DFT results

| Crystal | Space group | Functional | Calculated electronic band gap [eV] | experimental value |
|---|---|---|---|---|
| Tl3BS3 | P21/m | HSE06 | 1.76 | - |
| UTiO₅ | No. 15 | r2SCAN | 2.13 | - |
| Ni₂Pt₃O₈ | No. 12 | HSE06 | 2.78 | - |
| Bi6AuO12 | R-3 | HSE06 | 0.00 | - |
| Rb2KNa3Br6 | C2/m | r2SCAN+rVV10 | 4.81 | - |
| AgNb₃Se₆ | No. 193 | r2SCAN | 0.00 | - |
| SnSe | No. 11 | r2SCAN+rVV10 | 0.38 | SnSe (orthorhombic GeS type, Pnma): band gap 0.9 eV |
| LiCeIn₂Br₆ | No. 14 | r2SCAN+U | 2.11 | - |